GGA-PBE gives T′-Nd2CuO4 in I4/mmm a volume of 14 Å3/atom. Experiment gives Nd2CuO4 (I4/mmm) a volume of 13.53 Å³/atom (diffraction). optB88-vdW gives hexagonal close-packed thallium metal a B$_0$ of 30 GPa. As measured, it has a bulk modulus of 35.9 GPa (hcp). HSEsol predicts that spinel sodium molybdate has a low-frequency dielectric constant of 6. In experiments on Na2MoO4 (Fd-3m), the static permittivity is 4.1 (α, ceramic, at 13.394 GHz, sintered at 660 °C). r²SCAN gives orthorhombic NiLa$_3$ in Pnma, orthorhombic a volume of 31 Å3/atom. AM05 gives orthorhombic cerium monosilicide (CeSi) in Pnma, orthorhombic a volume of 22 Å3/atom. Experimentally, CeSi (Pnma) has a volume of 24.42 Å³/atom (diffraction). PBE0 gives RhPb in P6/mmm a unit-cell edge length a of 5.673 Å and a lattice parameter c of 4.447 Å. As measured, RhPb (P6/mmm) has a = 5.678, c = 4.428 Å (diffraction). vdW-DF3-opt2 predicts that orthorhombic sodium metasilicate (Na$_2$SiO$_3$) in Cmc2$_1$, orthorhombic has a theoretical smallest direct gap of 4.19 eV. vdW-DF-cx gives monoclinic nickel(II) tungstate (NiWO$_4$) in P2/c, monoclinic a unit-cell edge length a of 4.535 Å, a unit-cell parameter b of 5.638 Å, a lattice parameter c of 4.903 Å and an interaxial angle β of 89.82 °. In experiments on NiWO4 (P2/c), a = 4.6, b = 5.666, c = 4.912 Å (powder X-ray diffraction, on the paper's own axes). GGA-PBEsol gives orthorhombic silver niobium oxide (AgNbO$_3$) in Pbcm, orthorhombic a volume of 12 Å3/atom. Experiment gives AgNbO3 (Pbcm) a volume of 12.15 Å³/atom (292 K, diffraction). optB88-vdW gives zircon-type LuVO4 in I41/amd a theoretical band-gap energy of 2.9 eV. Experimentally, it has a band gap of 3.87 eV (luminescence excitation spectra). HSEsol predicts that L12 IrMn$_3$ has a volume of 14 Å3/atom. HSE06, corrected for spin-orbit coupling predicts that defect chalcopyrite mercury thiogallate has a theoretical smallest direct gap of 2.63 eV. In experiments on it, the smallest direct gap is 2.84 eV. vdW-DF3-opt2 predicts that rhombohedral chromium(III) bromide has a formation energy per atom of -0.8 eV/atom. Measurements on it find a formation enthalpy of -432.6 kJ/mol (298.15 K). vdW-DF2 gives orthorhombic ZnTmCsTe$_3$ in Cmcm, orthorhombic a unit-cell edge length a of 4.546 Å, a unit-cell parameter b of 17.238 Å and a lattice parameter c of 11.978 Å. Measurements on it find a = 4.347, b = 16.712, c = 11.516 Å (153 K, diffraction, on the paper's own axes). r2SCAN+D4 gives rutile-type ferrous fluoride a Fe spin moment of 3.39 Bohr magnetons. Measurements on it find an ordered moment of 3.93 μB (rutile, single crystal, for Fe, high-energy nonresonant magnetic x-ray diffraction). vdW-DF2 gives matlockite-type barium chloride fluoride a unit-cell edge length a of 4.484 Å and a lattice parameter c of 7.423 Å. In experiments on it, a = 4.394, c = 7.225 Å (diffraction). r2SCAN0 gives α-Zn$_2$BaAs$_2$ in Pnma, orthorhombic a formation energy per atom of -0.9 eV/atom. PET-OMat (a learned potential that was trained on PBE), at its own relaxed structure and not DFT's predicts that cubic Rh$_2$Y in Fd$\bar{3}$m, cubic has a volume of 18 Å3/atom. Experiment gives it a volume of 17.29 Å³/atom (diffraction). GGA-PBEsol gives lead chlorapatite (Pb$_5$(PO$_4$)$_3$Cl) an ion-clamped dielectric constant of 4.49. vdW-DF-cx gives hcp Ho in P63/mmc a shear modulus of a randomly oriented polycrystal of 27.7 GPa, an aggregate Young's modulus of 68.6 GPa, an isotropic Poisson's ratio of 0.240, an elastic constant C$_{11}$ of 76.3 GPa, an elastic constant C$_{12}$ of 21.4 GPa and an elastic constant C$_{13}$ of 27.6 GPa. In experiments on Ho (P63/mmc), the shear modulus is 26.7 GPa (hcp), the Young's modulus is 67.17 GPa, the Poisson's ratio is 0.255 (hcp), the C11 is 76.12 GPa (α, hcp, single crystal, 300 K, adiabatic), the C12 is 26 GPa (α, hcp, single crystal, 300 K, adiabatic) and the C13 is 21.5 GPa (hcp, 300 K). r2SCAN+rVV10 gives blue vitriol (CuSO$_4$·5H$_2$O) a volume of 8 Å3/atom. When it is measured, the volume is 8.55 Å³/atom (295 K, diffraction). r2SCAN0 predicts that marcasite iron ditelluride in Pnnm, orthorhombic (r2SCAN-optimized structure) has a theoretical band-gap energy of 1.9 eV. Experiment gives it a band gap of 0.35 eV (electrical transport). HSE predicts that tetragonal Hg$_6$Cs$_2$S$_7$ in P4$_2$nm, tetragonal has a unit-cell edge length a of 14.198 Å and a lattice parameter c of 4.216 Å. In the lab, it shows a = 13.958, c = 4.159 Å (tetragonal). revPBE+D3 gives fluorapatite (calcium fluoride phosphate) a volume of 13 Å3/atom. In experiments on it, the volume is 12.52 Å³/atom (diffraction).